Calculated properties

Within DFT-PBEsol, the manganese aluminum carbide Mn3AlC in Pm-3m is found to have a V/N of 10.6 Å3/atom.
Within DFT (LDA), intermetallic CdGa9 in Amm2 (at 2.5 GPa) is found to have a V/N of 17.3 Å3/atom.
the aluminum vanadium nitride Al3V3N8 in Pm was studied in DFT-PBEsol, where its V/N equals 12.0 Å3/atom.
ZrTaTi2Si4 in Pmm2 was studied in DFT-PBEsol, where its V/N equals 15.5 Å3/atom.
the gold gallium oxide AuGaO2 in P4mm was studied in r²SCAN+rVV10, where its V/N equals 13.8 Å3/atom.
Pb2Bi2Se5 in P-3m1 (-1% biaxial strain in the (0001) plane) was studied in GFN1-xTB (tight binding), where its V/N equals 25.7 Å3/atom.
TiIn in P4/mmm (-0.75% uniaxial strain along [100]) was studied in SevenNet-0 (machine-learned potential), where its V/N equals 19.2 Å3/atom.
Within MACE-MPA-0 (machine-learned potential), GaSiGe2 in P2 is found to have a V/N of 18.2 Å3/atom.
Within PBE+D3(BJ), beta-mercury sulfide in F-43m is found to have a V/N of 26.1 Å3/atom. In the lab, it shows a volume of 25.05 Å³/atom (diffraction).
the hafnium zirconium tantalum silicide Hf4ZrTa5Si6 in P3 (+2.4% biaxial strain in the (0001) plane) was studied in PET-OMat-S (machine-learned potential), where its V/N equals 18.0 Å3/atom.
Within PET-OMAD-S (machine-learned potential), intermetallic TiTaAl4 in Amm2 (-1% biaxial strain in the (010) plane) is found to have a V/N of 15.5 Å3/atom.
NiSi2 (nickel disilicide) in I4/mcm was studied in MACE-MPA-0 (machine-learned potential), where its V/N equals 12.6 Å3/atom. Measurements on NiSi2 (Fm-3m) find a volume of 13.17 Å³/atom (diffraction).
the mercury silicide HgSi4 in Fmmm was studied in DFT-PBEsol, where its V/N equals 18.7 Å3/atom.
Within MACE-MPA-0+D3(BJ) (machine-learned potential), In4Sb3P in P-43m (+0.75% uniaxial strain along [110]) is found to have a V/N of 32.4 Å3/atom.
the calcium palladium germanide CaPd2Ge2 in I4/mmm (+1.5% biaxial strain in the (001) plane) was studied in PET-OMAD-S (machine-learned potential), where its V/N equals 18.6 Å3/atom.
the cadmium zinc sulfide CdZn2S3 in R3 (-1% biaxial strain in the (0001) plane) was studied in DFT-PBE, where its V/N equals 21.8 Å3/atom.
Ti3InN in Pm-3m (+0.75% uniaxial strain along [110]) was studied in vdW-DF-cx, where its V/N equals 14.5 Å3/atom.
Pt2GeSi in Pmc21 (+0.75% biaxial strain in the (001) plane) was studied in DFT-PBE, where its V/N equals 16.3 Å3/atom.
Within DFT-PBEsol, the magnesium zinc selenide MgZnSe2 in P63mc (+3.6% biaxial strain in the (0001) plane) is found to have a V/N of 26.0 Å3/atom.
Within DFT (LDA), the strontium calcium niobium oxide SrCaNb2O6 in P4/mmm is found to have a V/N of 12.5 Å3/atom.
Within DFT-PBE, the barium strontium hafnium oxide BaSrHf2O6 in P4/mmm is found to have a V/N of 14.5 Å3/atom.
Within DFT (LDA), the cobalt zinc oxide CoZnO2 in P3m1 (-2% biaxial strain in the (0001) plane) (remark: not the ground state) is found to have a V/N of 10.8 Å3/atom.
Within SevenNet-l3i5 (machine-learned potential), the magnesium mercury zinc sulfide MgHgZn2S4 in P3m1 (P3m1 order with 30% unlike pairs) is found to have a V/N of 22.6 Å3/atom.
Within PET-OMat-S (machine-learned potential), CoGa in R-3m is found to have a V/N of 12.7 Å3/atom. In experiments on CoGa (Pm-3m), the volume is 11.92 Å³/atom (diffraction).
AlBNAs in P-6m2 (at 0.5 GPa) was studied in PBE+D3(BJ)+SOC, where its V/N equals 16.2 Å3/atom.
the vanadium cobalt carbide V3Co3C in Fd-3m was studied in DFT-PBE, where its V/N equals 10.9 Å3/atom.
Within DFT-PBE, fluorite calcium fluoride (-1% biaxial strain in the (001) plane) is found to have a V/N of 13.8 Å3/atom. Experiment gives unstrained CaF2 (Fm-3m) a volume of 13.59 Å³/atom (diffraction).
Within PET-OMAD-S (machine-learned potential), intermetallic LiCuAl2 in Fm-3m is found to have a V/N of 13.4 Å3/atom.
the indium cobalt oxide InCoO3 in P63/mmc was studied in MACE-MPA-0 (machine-learned potential), where its V/N equals 12.1 Å3/atom.
Within DFT-PBEsol, rhombohedral Sb in R-3m (+0.75% biaxial strain in the (0001) plane) is found to have a V/N of 30.0 Å3/atom. Experimentally, unstrained Sb (R-3m) has a volume of 29.96 Å³/atom (4 K, diffraction).
Within DFT-PBEsol, WNbO4 in Cmmm (-0.5% uniaxial strain along [010]) is found to have a V/N of 11.2 Å3/atom.
intermetallic MgAg2 in C2/m was studied in DFT-PBE, where its V/N equals 18.4 Å3/atom.